Within r²SCAN+rVV10, a sheet of HSnPO3 [Cc] (2 layers) is found to have an ionization energy of 6.2 eV. Within PBEsol+D3, ordered Ga0.75Al0.25As [I222] (at a (100) biaxial strain of +0.5%) is found to have a calculated widest gap near the Fermi level of 0.756 eV and a calculated gap between filled and empty levels of 0.756 eV. As measured, Ga0.75Al0.25As (alloy, F-43m) has a band gap of 1.81 eV (film, 300 K, direct, reflectivity). sodium silver lithium selenide (NaAgLi2Se2) [P-4m2] was studied in HSE06 (remark: doubtful: it includes the strain energy of another functional's geometry), where its energy of mixing from NaLiSe and AgLiSe in the F-43m structure equals 6.358 meV/atom. Within PET-OMat-S (machine-learned potential), intermetallic PdZnAl4 [I422] is found to have an energy of formation of -0.3 eV/atom. a (1 0 0)-oriented ordered Hf0.5Ti0.5Si surface [Pmn21] (slab thickness = 3.7 Å) was studied in PBE, where its density of states within about 0.2 eV of the Fermi level equals 0.722 states/eV per atom. Bi2 S1 Sb2 Se5 [C2/m] was studied in rVV10 (remark: doubtful: it includes the strain energy of another functional's geometry), where its energy of formation equals -0.3 eV/atom. CdHg7Zn2Te10 [P1] was studied in PET-OMAD-S (machine-learned potential), where its energy of formation equals -0.2 eV/atom. Ge1 La1 Nb1 O8 Si1 [I-4m2] was studied in LDA, where its density equals 5.367 g/cm³, its mean distance to the nearest neighbour equals 1.773 Å, its lattice constant a equals 6.860 Å, its lattice constant c equals 6.056 Å, its mean distance from Si to its 4 nearest neighbours equals 1.622 Å and its mean distance from Ge to its 4 nearest neighbours equals 1.759 Å. niobium tungsten molybdenum carbide (NbW2Mo3C6) [P3m1] was studied in r2SCAN, where its energy of formation equals -0.2 eV/atom. MnCu [R-3m] was studied in PBEsol (remark: doubtful), where its calculated band gap equals 0.0 eV. a (1 0 1)-oriented rutile germanium dioxide surface (slab thickness = 9.7 Å) was studied in r2SCAN, where its mean distance to the nearest neighbour equals 1.814 Å, its distance between the film's outermost nuclei equals 8.984 Å and its shortest distance between two atoms equals 1.756 Å. Within PBEsol, a (0 1 0)-oriented Ge2 Pb1 Si1 surface [Pmn21] (slab thickness = 8.5 Å) is found to have a work function of 4.0 eV. Within vdW-DF, the neutral Ti vacancy (VTi) in potassium lanthanum titanium oxide (KLaTi2O6) [P4/mmm] (supercell of 40 atoms) (remark: doubtful: the moment doesn't fit the electron count, so bands are partly filled on this k-mesh) is found to have a net spin moment of the cell of 2.724 μB and a largest spin moment on one atom of 0.547 μB. Within HSE06@PBE, S1 Se1 Sn1 [P-3m1] is found to have a calculated band gap of 1.3 eV. As measured, S1 Se1 Sn1 (alloy, P-3m1) has a band gap of 1.59 eV (nanostructure, diffuse reflectance). The neutral Sc vacancy (VSc) (site 1 of 2) in scandium indium nitride (Sc2InN3) [P-3m1] (supercell of 36 atoms) was studied in LDA (remark: doubtful: the moment doesn't fit the electron count, so bands are partly filled on this k-mesh), where its net spin moment of the cell equals 1.644 μB and its largest spin moment on one atom equals 0.355 μB. Within PBEsol, ordered PtS0.5Se1.5 [Cm] is found to have a volume of 19 Å³/atom.